{"formula": "orthorhombic Ga2PAs", "sg": "Pmm2, no. 25", "xc": "DFT-PBE", "remark": "doubtful: it includes the strain energy of another functional's geometry", "energy relative to the Pm ordering with 56% unlike pairs [meV per atom]": 2.039}
{"formula": "ScIn2N3", "sg": "Cmc21", "case": "-0.5% uniaxial strain along [001]", "xc": "DFT-PBE", "energy relative to the unstrained structure [meV per atom]": 0.183, "σ (uniaxial, tension positive) [GPa]": -0.587}
{"formula": "rhombohedral InGaO3", "sg": "R-3, no. 148", "experiment": "InGaO3 (β-Ga2O3 type, C2/m): band gap 3.3 eV (approximate)", "xc": "HSE06@PBE", "calculated VBM–CBM gap [eV]": 2.94}
{"formula": "monoclinic SnGe2SiO8", "sg": "P2/m, no. 10", "case": "-1% (001) biaxial strain", "xc": "HSE06@PBE", "calculated E_g^dir [eV]": 3.746}
{"formula": "GaN", "experiment": "highest zone-centre phonon 692 cm⁻¹ (300 K, inelastic x-ray scattering)", "xc": "PBEsol+D3(BJ)", "remark": "without LO-TO splitting", "maximum zone-center phonon frequency (no LO-TO splitting) [cm^-1]": 694}
{"formula": "Lu2HgS4", "sg": "Fd-3m", "xc": "DFT-PBE", "E_f [eV/atom]": -1.52}
{"formula": "Al2InGaTeSe3", "case": "isolated sheet, both in-plane lattice constants changed by +2%", "xc": "DFT (LDA)", "calculated E_g^dir [eV]": 1.843}
{"formula": "alpha-Ge3N4", "xc": "HSE06@PBE", "calculated E_g^dir [eV]": 3.435}
{"formula": "SnMoSe2Te2", "sg": "P-6m2", "xc": "PBE+D3(BJ)", "crystal density [g/cm^3]": 7.281, "average nearest-neighbor distance ⟨d_NN⟩ [Å]": 2.894, "a [Å]": 3.319, "lattice parameter c [Å]": 15.01, "average of the 6 shortest interatomic distances from the Sn site [Å]": 3.251}
{"formula": "monoclinic WMo3SeTe7", "sg": "Pm, no. 6", "case": "+1% strain applied along the [100] axis", "xc": "DFT (LDA)", "electronic density of states near the Fermi level (within about 0.4 eV) [states/eV per atom]": 0.368}
{"formula": "tetragonal SnGe", "sg": "I-4m2, no. 119", "case": "+2.4% (001) biaxial strain", "xc": "DFT-r2SCAN", "mean atomic volume [A^3/atom]": 29.6}
{"formula": "trigonal Mg3ZnO4", "sg": "P3m1, no. 156", "xc": "GW (G0W0 from PBEsol)", "calculated E_g^dir [eV]": 4.148}
{"formula": "trigonal Zn2SSe", "sg": "P3m1, no. 156", "xc": "DFT (LDA)", "remark": "without LO-TO splitting", "maximum zone-center phonon frequency (no LO-TO splitting) [cm^-1]": 322}
{"formula": "Nb4CrCN4", "sg": "R3m", "xc": "DFT-PBE", "E_f [eV/atom]": -0.79}
{"formula": "Hf3TiS8", "case": "isolated sheet, both in-plane lattice constants changed by -2%", "xc": "DFT-PBEsol", "electron affinity χ [eV]": 5.59}
{"formula": "InAl3B2N6", "sg": "Cm", "xc": "rev-vdW-DF2", "E_f [eV/atom]": -0.79}